DFT results

Within DFT-LDA, ordered Ge₀.₇₅Si₀.₂₅O₂ in C2/m (remark: doubtful: it includes the strain energy of another functional's geometry) is found to have a ΔH_f of -2.28 eV atom⁻¹. A two-dimensional crystal of Bi1 Fe1 Sb1 Te4 was studied in DFT (PBE), where its ΔH_f equals -0.01 eV atom⁻¹. Within PET-OMat-S (machine-learned potential), Se1 Sn1 Te1 Zn1 in Pm is found to have a ΔH_f of -0.35 eV atom⁻¹. Within MACE-MPA-0 (machine-learned potential), C7 Ge5 in P3m1 is found to have a ΔH_f of 0.78 eV atom⁻¹. In experiments on ZnSe (F-43m), the formation enthalpy is -163 kJ/mol (298 K). Within rev-vdW-DF2, ZnSe in P4/nmm is found to have a ΔH_f of -0.51 eV atom⁻¹. InY3Al2N6 in Cm was studied in PET-MAD-S 1.6 (machine-learned potential), where its ΔH_f equals -1.34 eV atom⁻¹. Within DFT (PBEsol), ordered In₀.₅Ga₀.₅P in P3m1 is found to have a ΔH_f of -0.26 eV atom⁻¹. Within DFT (PBEsol), Li1 Se4 Ti2 in Fd3̄m is found to have a ΔH_f of -1.15 eV atom⁻¹. Ag4 Te3 in R3̄m was studied in RPBE (remark: doubtful: it includes the strain energy of another functional's geometry), where its ΔH_f equals 0.05 eV atom⁻¹. Within DFT (PBEsol), Al1 C2 Ga1 Sc6 in P4/mmm is found to have a ΔH_f of -0.67 eV atom⁻¹. Al3 Cu1 in Cmmm was studied in DFT (PBE), where its ΔH_f equals -0.06 eV atom⁻¹. Hg1 Pb1 S2 in Amm2 was studied in r²SCAN+rVV10 (remark: doubtful: it includes the strain energy of another functional's geometry), where its ΔH_f equals -0.32 eV atom⁻¹. When HfSiO4 (I41/amd) is measured, the formation enthalpy is -2050 kJ/mol (powder, 298 K, drop solution calorimetry). hafnium orthosilicate (HfSiO₄) in Ima2 was studied in r2SCAN meta-GGA, where its ΔH_f equals -3.24 eV atom⁻¹. Al3 Ir1 Rh2 in Cmmm was studied in DFT (PBE), where its ΔH_f equals -1.04 eV atom⁻¹. MoSnSe4 in P-6m2 was studied in r2SCAN meta-GGA (remark: doubtful: it includes the strain energy of another functional's geometry), where its ΔH_f equals -0.32 eV atom⁻¹. Within PET-MAD-S 1.6 (machine-learned potential), As3 S1 Se2 in P3̄m1 is found to have a ΔH_f of 0.24 eV atom⁻¹. Hf1 Mg2 S6 Zr1 in R3 was studied in DFT (PBE), where its ΔH_f equals -1.48 eV atom⁻¹. Al3 O8 Sc1 Zn2 in R3̄m was studied in DFT (PBE), where its ΔH_f equals -2.68 eV atom⁻¹. Cs3RbCl4 in Cmmm was studied in DFT (PBE), where its ΔH_f equals -1.94 eV atom⁻¹. CaCeFe2O6 in R32 was studied in DFT (PBE) (remark: doubtful: it includes the strain energy of another functional's geometry), where its ΔH_f equals -2.22 eV atom⁻¹. Within DFT (PBE), Ti2VCN2 in C2 (C2 order) is found to have a ΔH_f of -1.33 eV atom⁻¹. Within DFT-LDA, C1 Se1 Zn3 in R32 (remark: doubtful: it includes the strain energy of another functional's geometry) is found to have a ΔH_f of 0.21 eV atom⁻¹. Within LAK, ZrSe2 in I41/amd (remark: doubtful: it includes the strain energy of another functional's geometry) is found to have a ΔH_f of -1.34 eV atom⁻¹. Co1 Ni1 Ru1 Si6 in P3m1 was studied in DFT (PBEsol), where its ΔH_f equals -0.46 eV atom⁻¹.